YP$_{3}$O$_{9}$ [C222$_{1}$] was studied in r2SCAN, where its maximum phonon wavenumber equals 1377 cm^-1, its highest LO phonon frequency at Γ equals 1371 cm^-1, its DOS-weighted average phonon frequency ω$_{av}$ equals 529 cm^-1, its Debye temp. (from avg. phonon frequency) equals 1015 K, its largest phonon band gap equals 130 cm^-1 and its zero-point vibrational energy equals 98.4 meV atom⁻¹.

Sc$_{6}$NiTe$_{2}$ [P$\bar{6}$2m] was studied in r2SCAN, where its maximum phonon wavenumber equals 257 cm^-1, its DOS-weighted average phonon frequency ω$_{av}$ equals 154 cm^-1, its Debye temp. (from avg. phonon frequency) equals 295 K, its largest phonon band gap equals 11 cm^-1, its zero-point vibrational energy equals 28.6 meV atom⁻¹ and its gravimetric heat capacity at constant volume (298 K) equals 0.366 J g⁻¹ K⁻¹.

Within r2SCAN, Ca$_{2}$Nb$_{2}$O$_{7}$ [C2/m] is found to have a maximum phonon wavenumber of 931 cm^-1, a highest LO phonon frequency at Γ of 929 cm^-1, a DOS-weighted average phonon frequency ω$_{av}$ of 358 cm^-1, a Debye temp. (from avg. phonon frequency) of 687 K, a largest phonon band gap of 148 cm^-1 and a zero-point vibrational energy of 66.6 meV atom⁻¹.

Within r²SCAN+rVV10, Tl2CS3 [C2/c] is found to have a maximum phonon wavenumber of 919 cm^-1, a highest LO phonon frequency at Γ of 919 cm^-1, a DOS-weighted average phonon frequency ω$_{av}$ of 241 cm^-1, a Debye temp. (from avg. phonon frequency) of 463 K, a largest phonon band gap of 373 cm^-1 and a zero-point vibrational energy of 44.8 meV atom⁻¹.

Within r2SCAN, K$_{2}$ReF$_{6}$ [P$\bar{3}$m1] is found to have a maximum phonon wavenumber of 617 cm^-1, a DOS-weighted average phonon frequency ω$_{av}$ of 238 cm^-1, a Debye temp. (from avg. phonon frequency) of 456 K, a largest phonon band gap of 222 cm^-1, a zero-point vibrational energy of 44.2 meV atom⁻¹ and a gravimetric heat capacity at constant volume (298 K) of 0.514 J g⁻¹ K⁻¹.

ZnMnGa$_{4}$S$_{8}$ [P$\bar{4}$] was studied in r2SCAN, where its maximum phonon wavenumber equals 388 cm^-1, its highest LO phonon frequency at Γ equals 385 cm^-1, its DOS-weighted average phonon frequency ω$_{av}$ equals 226 cm^-1, its Debye temp. (from avg. phonon frequency) equals 433 K, its largest phonon band gap equals 36 cm^-1 and its zero-point vibrational energy equals 42.0 meV atom⁻¹.

Rb2MnF4 [I4/mmm] was studied in r²SCAN+U, where its maximum phonon wavenumber equals 473 cm^-1, its highest LO phonon frequency at Γ equals 444 cm^-1, its DOS-weighted average phonon frequency ω$_{av}$ equals 179 cm^-1, its Debye temp. (from avg. phonon frequency) equals 343 K, its largest phonon band gap equals 0 cm^-1 and its zero-point vibrational energy equals 33.2 meV atom⁻¹.

DyTiO$_{3}$Cl [C2/m] was studied in r2SCAN, where its maximum phonon wavenumber equals 815 cm^-1, its highest LO phonon frequency at Γ equals 815 cm^-1, its DOS-weighted average phonon frequency ω$_{av}$ equals 324 cm^-1, its Debye temp. (from avg. phonon frequency) equals 621 K, its largest phonon band gap equals 0 cm^-1 and its zero-point vibrational energy equals 60.2 meV atom⁻¹.

Within r2SCAN, Rb4MgCdPb2 [C2/m] (remark: may be too low, without LO-TO splitting) is found to have a maximum phonon wavenumber of 275 cm^-1.

Within r2SCAN, pyrochlore Dy$_{2}$Ru$_{2}$O$_{7}$ (remark: may be too low, without LO-TO splitting) is found to have a maximum phonon wavenumber of 715 cm^-1.

TlSb(AsO$_{4}$)$_{2}$ [P$\bar{3}$] was studied in r2SCAN, where its maximum phonon wavenumber equals 969 cm^-1 and its highest LO phonon frequency at Γ equals 967 cm^-1.

La$_{2}$Ta$_{2}$O$_{7}$F$_{2}$ [C2/m] was studied in r2SCAN, where its maximum phonon wavenumber equals 964 cm^-1, its highest LO phonon frequency at Γ equals 964 cm^-1, its DOS-weighted average phonon frequency ω$_{av}$ equals 319 cm^-1, its Debye temp. (from avg. phonon frequency) equals 612 K, its largest phonon band gap equals 16 cm^-1 and its zero-point vibrational energy equals 59.3 meV atom⁻¹.

Within r2SCAN, Mg$_{3}$Au [P$\bar{3}$c1] (remark: has imaginary modes) is found to have a maximum phonon wavenumber of 317 cm^-1.

Zn3MnF8 [Cm] was studied in r²SCAN+U, where its maximum phonon wavenumber equals 621 cm^-1, its highest LO phonon frequency at Γ equals 620 cm^-1, its DOS-weighted average phonon frequency ω$_{av}$ equals 244 cm^-1, its Debye temp. (from avg. phonon frequency) equals 468 K, its largest phonon band gap equals 48 cm^-1 and its zero-point vibrational energy equals 45.4 meV atom⁻¹.

Y$_{2}$Se$_{2}$S [Immm] was studied in r²SCAN+rVV10, where its maximum phonon wavenumber equals 332 cm^-1, its highest LO phonon frequency at Γ equals 332 cm^-1, its DOS-weighted average phonon frequency ω$_{av}$ equals 156 cm^-1, its Debye temp. (from avg. phonon frequency) equals 300 K, its largest phonon band gap equals 0 cm^-1 and its zero-point vibrational energy equals 29.1 meV atom⁻¹.

Within r2SCAN, La2Al2GeS8 [Cmc21] is found to have a maximum phonon wavenumber of 502 cm^-1, a highest LO phonon frequency at Γ of 502 cm^-1, a DOS-weighted average phonon frequency ω$_{av}$ of 232 cm^-1, a Debye temp. (from avg. phonon frequency) of 445 K, a largest phonon band gap of 57 cm^-1 and a zero-point vibrational energy of 43.2 meV atom⁻¹.

Mg$_{2}$MoO$_{4}$ [P4$_{1}$22] was studied in r²SCAN+U, where its maximum phonon wavenumber equals 739 cm^-1, its highest LO phonon frequency at Γ equals 739 cm^-1, its DOS-weighted average phonon frequency ω$_{av}$ equals 390 cm^-1, its Debye temp. (from avg. phonon frequency) equals 748 K, its largest phonon band gap equals 0 cm^-1 and its zero-point vibrational energy equals 72.5 meV atom⁻¹.

MnP-type ZrTe [Pnma] was studied in r2SCAN, where its maximum phonon wavenumber equals 207 cm^-1, its DOS-weighted average phonon frequency ω$_{av}$ equals 140 cm^-1, its Debye temp. (from avg. phonon frequency) equals 268 K, its largest phonon band gap equals 0 cm^-1, its zero-point vibrational energy equals 26.0 meV atom⁻¹ and its gravimetric heat capacity at constant volume (298 K) equals 0.219 J g⁻¹ K⁻¹.

In the lab, ZrCoBi (F-43m) shows a Debye temperature of 314 K (polycrystal, 295 K, from elastic constants, ultrasonic speeds of sound). half-Heusler ZrCoBi was studied in r2SCAN, where its maximum phonon wavenumber equals 267 cm^-1, its highest LO phonon frequency at Γ equals 267 cm^-1, its DOS-weighted average phonon frequency ω$_{av}$ equals 163 cm^-1, its Debye temp. (from avg. phonon frequency) equals 312 K, its largest phonon band gap equals 25 cm^-1 and its zero-point vibrational energy equals 30.3 meV atom⁻¹.

BaNi2Sn2O7 [I4/mmm] was studied in r²SCAN+U, where its maximum phonon wavenumber equals 774 cm^-1, its highest LO phonon frequency at Γ equals 770 cm^-1, its DOS-weighted average phonon frequency ω$_{av}$ equals 323 cm^-1, its Debye temp. (from avg. phonon frequency) equals 619 K, its largest phonon band gap equals 17 cm^-1 and its zero-point vibrational energy equals 60.0 meV atom⁻¹.

In experiments on CuInTe2 (I-42d), the Debye temperature is 195 K (chalcopyrite, calorimetric, 0 K value, low-temperature specific heat). Within r²SCAN+rVV10, CuInTe$_{2}$ [I$\bar{4}$2d] is found to have a maximum phonon wavenumber of 182 cm^-1, a highest LO phonon frequency at Γ of 181 cm^-1, a DOS-weighted average phonon frequency ω$_{av}$ of 118 cm^-1, a Debye temp. (from avg. phonon frequency) of 226 K, a largest phonon band gap of 0 cm^-1 and a zero-point vibrational energy of 21.9 meV atom⁻¹.

Within r2SCAN, Cu$_{5}$Si [Cmmm] is found to have a maximum phonon wavenumber of 307 cm^-1, a DOS-weighted average phonon frequency ω$_{av}$ of 179 cm^-1, a Debye temp. (from avg. phonon frequency) of 344 K, a largest phonon band gap of 0 cm^-1, a zero-point vibrational energy of 33.3 meV atom⁻¹ and a gravimetric heat capacity at constant volume (298 K) of 0.404 J g⁻¹ K⁻¹.

Within r²SCAN+U, KAg$_{2}$FeV$_{2}$O$_{8}$ [P$\bar{3}$] is found to have a maximum phonon wavenumber of 973 cm^-1, a highest LO phonon frequency at Γ of 965 cm^-1, a DOS-weighted average phonon frequency ω$_{av}$ of 326 cm^-1, a Debye temp. (from avg. phonon frequency) of 626 K, a largest phonon band gap of 268 cm^-1 and a zero-point vibrational energy of 60.6 meV atom⁻¹.

Within r²SCAN+rVV10, ordered Cd$_{0.5}$Zn$_{0.5}$Te [P3m1] is found to have a maximum phonon wavenumber of 196 cm^-1, a highest LO phonon frequency at Γ of 196 cm^-1, a DOS-weighted average phonon frequency ω$_{av}$ of 113 cm^-1, a Debye temp. (from avg. phonon frequency) of 216 K, a largest phonon band gap of 0 cm^-1 and a zero-point vibrational energy of 21.0 meV atom⁻¹.